First-principles data

ordered Hf$_{0.5}$Ti$_{0.5}$Ge (space group Pmma, no. 51)
functional: PBE
volume: 17.6 Å^3/atom

beta-tellurium trioxide, (0001) in-plane biaxial strain of -1.5%
functional: SevenNet-0 (machine-learned potential)
volume: 11.8 Å^3/atom
expt.: unstrained TeO3 (R-3c): volume = 11.27 Å³/atom (diffraction)

anti-Ruddlesden-Popper Ba4Sb2O (space group I4/mmm), -3% uniaxial strain along [110]
functional: r2SCAN
volume: 36.0 Å^3/atom
expt.: unstrained Ba4Sb2O (I4/mmm): volume = 33.55 Å³/atom (diffraction)

ordered CuGa$_{0.5}$Al$_{0.5}$Te$_{2}$ (space group I$\bar{4}$, no. 82), (001) in-plane biaxial strain of +0.5%
functional: PBE
volume: 29.1 Å^3/atom

CaCdBr4 (space group C2/m)
functional: PET-OMat-S+D3(BJ) (machine-learned potential)
volume: 30.6 Å^3/atom

Lu$_{8}$Te (space group P$\bar{6}$2m, no. 189), -3% [11$\bar{2}$0] uniaxial strain
functional: PET-OMat-S (machine-learned potential)
volume: 28.5 Å^3/atom
expt.: unstrained Lu8Te (P-62m): volume = 28.74 Å³/atom (diffraction)

ordered W$_{0.5}$Mo$_{0.5}$Se$_{2}$ (space group P$\bar{6}$m2, no. 187), (0001) in-plane biaxial strain of +4.5%
functional: vdW-DF-C09
volume: 21.6 Å^3/atom

tetragonal SRO (space group I4/mcm, no. 140)
functional: SevenNet-0 (machine-learned potential)
volume: 12.5 Å^3/atom
expt.: SrRuO3 (Pnma): volume = 12.08 Å³/atom (diffraction)

ordered W$_{0.5}$Mo$_{0.5}$N (space group P$\bar{3}$m1, no. 164), -4.5% [1$\bar{1}$00] uniaxial strain
functional: PBE
volume: 9.9 Å^3/atom

SnCSi$_{6}$ (space group P$\bar{4}$2m, no. 111)
functional: SevenNet-l3i5 (machine-learned potential)
volume: 19.0 Å^3/atom

Ca$_{4}$GeBr$_{4}$ (space group P$\bar{4}$3m, no. 215)
functional: PET-OMat-S (machine-learned potential)
volume: 36.2 Å^3/atom

LiHfZr$_{2}$ (space group Pmm2, no. 25), -0.75% [001] uniaxial strain
functional: MACE-MPA-0 (machine-learned potential)
volume: 21.5 Å^3/atom